Calculated properties

According to r2SCAN, ZrCo₄In (space group F4̄3m) has a crystallographic density Dx of 8.75 g/cm^3.

At the r2SCAN level, lead metagermanate (space group Pm3̄m) shows a closest Ge–O contact distance of 1.92 Å and a closest Pb–O contact distance of 2.72 Å.

At the r2SCAN level, Li₂TlPuO₆ (space group R3) shows a splitting between the top valence band and the next same-spin band of 0.06 eV.

At the r2SCAN level, Sr2Pd4In3Ge (space group P-4m2) shows an E_f of -0.66 eV per atom.

At the r2SCAN level, Sr₂Au₂Sn (space group Immm) shows a Sr-site Vzz of 3.54 ×10²¹ V/m², an EFG asymmetry (Sr) of 0.17, an absolute value of eQV_zz/h at the strontium nucleus of 26.1 MHz, a frequency of the uppermost Sr NQR line of 4.35 MHz, a Sn-site Vzz of -14.2 ×10²¹ V/m² and an EFG asymmetry (Sn) of 0.17.

According to r2SCAN, Mo₄Al (space group I4/m) has an elastic stiffness constant C11 of 384 GPa, an elastic stiffness constant C12 of 144 GPa, an elastic stiffness constant C13 of 165 GPa, an elastic stiffness constant C33 of 387 GPa, an elastic stiffness constant C44 of 124 GPa and an elastic stiffness constant C66 of 99.2 GPa.

At the r2SCAN level, Ca7Sn2GeN2 (space group Cmmm) shows a shear modulus G of 43.2 GPa, a Young's modulus of 102 GPa, a Poisson's ratio of 0.18, a crystallographic density Dx of 3.66 g/cm^3, an incompressibility K of 52.5 GPa and an elastic anisotropy (universal index) of 0.06.

In experiments on CuScS2 (P3m1), the volume is 18.40 Å³/atom (diffraction). According to r2SCAN, CuScS₂ (space group R3m) has a cell volume per atom of 18.5 A^3/atom.

At the r2SCAN level, PrFe4As12 (space group Im-3) shows a B0 of 123 GPa.

According to r2SCAN, MnPt₂Ag (space group P4/mmm) has a Mn-site Vzz of -2.21 ×10²¹ V/m², an EFG asymmetry (Mn) of 0.15, an absolute value of eQV_zz/h at the manganese nucleus of 17.6 MHz, a frequency of the uppermost Mn NQR line of 5.26 MHz, an Ag-site Vzz of -3.11 ×10²¹ V/m² and an EFG asymmetry (Ag) of 0.22.

At the HSE06 level, BaCa₂MnSe₄ (space group Cmcm) shows a calculated minimum direct energy gap of 2.72 eV.

At the r2SCAN+rVV10 level, K₃Nd₃P₄S₁₆ (space group C2/c) shows a mh at 2° to [100] of 4.7 mₑ, a b-axis hole effective mass of 12 mₑ and a valence-band hole effective mass at an angle of 2° to the reciprocal axis c* of 21 mₑ.

At the HSE06 level, Sn4SiS6 (space group Cc) shows a calculated band gap of 1.93 eV.

At the r2SCAN level, MnPd₃Pt₄ (space group C2/m) shows a B0 of 217 GPa.

According to r2SCAN+U, FeSeO4 (space group Cmcm) has a splitting between the top valence band and the next same-spin band of 1.23 eV.

According to HSE06, Rb₂CaPuO₆ (space group Fm3̄m) has a calculated minimum direct energy gap of 2.44 eV, a calculated Eg^SOC of 2.03 eV and a calculated minimum direct band gap with spin-orbit coupling of 2.04 eV.

According to r2SCAN shifted to the HSE06 gap, ZnScInO₄ (space group Imma) has a refractive index n (λ → ∞) of 1.96, a high-frequency dielectric constant of 3.83, a refractive index n (λ = 589 nm) of 2.00, a birefringence in the long-wavelength limit of 0.009, a birefringence Δn at 589 nm of 0.009 and an Abbe coefficient of 32.

According to r2SCAN, Sc₂Zn₃In₃ (space group Pmmm) has a Bader volume averaged over Sc sites of 12.2 Å³, a Bader volume averaged over Zn sites of 19.2 Å³ and a Bader volume averaged over In sites of 24.2 Å³.

At the r2SCAN+rVV10 level, K3La2YSe6 (space group C2/m) shows an E_f of -2.08 eV per atom.

At the r2SCAN level, LiTlMoO4 (space group Cm) shows an electron DOS effective mass of 1.6 mₑ, an electron effective density of states (Nc) at 300 K of 5.2e+19 per cm³, an energy separation to the next conduction band of 0.15 eV, a mh* of 2.1 mₑ, a valence band DOS mass of 4.8 mₑ and an effective density of states for holes at T = 300 K of 2.6e+20 per cm³.

According to r2SCAN, LaZn₂Al (space group Amm2) has an unscreened free-electron (Drude) plasma energy of 2.39 eV, a minimum unscreened ħω_p over polarizations of 2.26 eV, a lowest plasmon energy of 12.82 eV, a negative of the ratio of the real to the imaginary part of the permittivity at 633 nm of 0.04, a percentage of solar radiation absorbed by an opaque slab of 38 % and a visible light transmission (VLT) through a 10 nm film of 15 %.

According to r2SCAN, the 119Sn Mössbauer spectrum of YPt2Sn2 (space group P4/nmm) has an average isomer shift relative to CaSnO₃ or SnO₂ of 1.48 mm/s.

At the r2SCAN+rVV10 level, K₃AuS₁₃ (space group P2/c) shows a nearest-neighbour S–S distance of 2.04 Å, a closest Au–S contact distance of 2.37 Å and a closest K–S contact distance of 3.11 Å.

At the r2SCAN level, Rh₂Cu₂Zn₃ (space group R3̄m) shows an elastic stiffness constant C11 of 279 GPa, an elastic stiffness constant C12 of 126 GPa, an elastic stiffness constant C13 of 105 GPa, an elastic stiffness constant C33 of 269 GPa, an elastic stiffness constant C44 of 36.6 GPa and an elastic stiffness constant C14 of 36.2 GPa.

According to r2SCAN, LiHf₂Al₉ (space group P4/mmm) has a spectral reflectance R(λ) at 450 nm of 62 %, a spectral reflectance R(λ) at 550 nm of 62 %, a spectral reflectance R(λ) at 633 nm of 60 % and a spectral reflectance R(λ) at 650 nm of 60 %.

At the r2SCAN+rVV10 level, RbBeScSe₃ (space group Cmcm) shows an absolute value of eQV_zz/h at the beryllium nucleus of 0.340 MHz, a frequency of the uppermost Be NQR line of 0.179 MHz, a Sc-site Vzz of 1.77 ×10²¹ V/m², an EFG asymmetry (Sc) of 0.24, an absolute value of eQV_zz/h at the scandium nucleus of 9.43 MHz and a frequency of the uppermost Sc NQR line of 2.01 MHz.

At the r2SCAN+rVV10 level, Eu2GaI (space group P21/m) shows an absolute value of eQV_zz/h at the iodine nucleus of 61.1 MHz and a frequency of the uppermost I NQR line of 18.1 MHz.

At the r2SCAN level, TaNiB2 (space group Pnma) shows a calculated Eg^SOC of 0.00 eV.

According to r2SCAN, Mn₂Co₂NiIrAl₂ (space group P4̄m2) has a volume-normalized absorption cross section of a small nanosphere in water (400–700 nm) of 11 μm²/μm³ and a volume-normalized absorption cross section of a small nanosphere in water (700–1350 nm) of 5.7 μm²/μm³.

According to r2SCAN, MgCrIn5 (space group P4/mmm) has a crystallographic density Dx of 6.49 g/cm^3.

At the r2SCAN level, Mg₉Ag₁₁Al₄ (space group Cmmm) shows an avg. Bader charge (Mg) of 1.53 e, an avg. Bader charge (Ag) of -1.51 e and an avg. Bader charge (Al) of 0.70 e.

According to r2SCAN+U+rVV10, HgVBr₃ (space group P1̄) has a modulus of the V atomic spin moment with SO coupling of 1.89 Bohr magnetons and a total spin magnetic moment with spin-orbit coupling of 2.03 μB per formula unit.